Computed values

[PBEsol] hexagonal MoP in P63/mmc, (0001) plane strained biaxially by +1%: average volume per atom = 14.3 Å3/atom; vs lab value: unstrained MoP (P-6m2): volume = 14.35 Å³/atom (diffraction)
[PBE+D3(BJ)] monoclinic HfMoS4 in Pm, (001) plane strained biaxially by +2%: average volume per atom = 19.3 Å3/atom